Q: What does optB88-vdW give for a neutral Au-site vacancy in strontium gold oxide (SrAu2O4) [I41/a, #88] (28-atom supercell)?
A: The cell spin magnetic moment is 3 μ_B and the maximum site-projected spin moment is 0.562 μ_B.

Q: What does SCAN give for a neutral C-site vacancy (next to 2 Nb and 3 Ta) in tantalum niobium carbide (TaNbC2) [P-6m2, #187] (32-atom simulation cell, with respect to the elemental phases) (remark: doubtful: it includes the strain energy of another functional's geometry)?
A: The defect formation energy is 1.87 eV.

Task: estimate the PBE+D3(BJ) result for a 2D slab of SiP2 [Pbam, #55] (1 layer thick).
Answer: ionization potential 5.41 eV

Task: estimate the LAK result for a (100)-oriented surface of GeSiO4 [Pmn21, #31] (film 8.4 angstroms in thickness) (remark: doubtful: it includes the strain energy of another functional's geometry).
Answer: E_surf 2.25 J m⁻²

Q: What does LDA give for a (11-20)-oriented surface of CSi3 [P3m1, #156] (film 3.4 angstroms in thickness)?
A: The E_vac − E_CBM is 4.63 eV.

Q: What does WC give for indium phosphide (InP)?
A: The compression modulus is 66 GPa.
As measured, it has a bulk modulus of 71 GPa (from measured elastic constants).

Q: What does PBEsol give for HfTiC2 [C2/m]?
A: The formation enthalpy is -0.92 eV/atom.

Task: estimate the LDA result for SeS3 [Im-3m, #229] (remark: doubtful: the cell and its end members may not have kept one structure).
Answer: mixing energy relative to S and Se in the Pm-3m structure 15.89 meV per atom

Q: What does HSE06@PBE give for tantalum oxide (Ta2O5) [Cmmm, #65]?
A: The calculated bandgap energy is 3.98 eV.
Measurements on Ta2O5 (phase not stated) find a band gap of 4.0 eV.

Task: estimate the PBE result for a (100)-oriented surface of hafnium titanium oxide (HfTiO4) [Pmn21, #31] (film 7.8 angstroms in thickness).
Answer: ionization potential 7.37 eV

Q: What does PBE give for fluorite-type In2Au?
A: The formation enthalpy is -0.24 eV/atom.
Experiment gives it a formation enthalpy of -18 kcal/mol (298.15 K).

Q: What does TPSS give for Ta8B3C [P422, #89] (remark: doubtful: it includes the strain energy of another functional's geometry)?
A: The ΔH_mix relative to Ta2B (I4/mcm) and Ta2C (I4/mcm) is -6.628 meV per atom.

Task: estimate the PET-OMat-S+D3(BJ) (machine-learned potential) result for a Bi-for-Ge substitution in pyrochlore Y2Ge2O7 (1-in-8 replacement).
Answer: substitution energy E_sub 3.59 eV

Task: estimate the r2SCAN result for gallium aluminum arsenide (GaAl2As3) [Imm2, #44] (remark: doubtful: it includes the strain energy of another functional's geometry).
Answer: formation enthalpy -0.57 eV/atom

Task: estimate the MACE-MPA-0 (machine-learned potential) result for hafnium tantalum oxide (HfTaO4) [P4/mmm, #123].
Answer: cell volume per atom 10.7 Å3/atom

Task: estimate the LDA result for Bi3SbSe3Te3 [Cm, #8] (remark: doubtful: it includes the strain energy of another functional's geometry).
Answer: formation enthalpy -0.23 eV/atom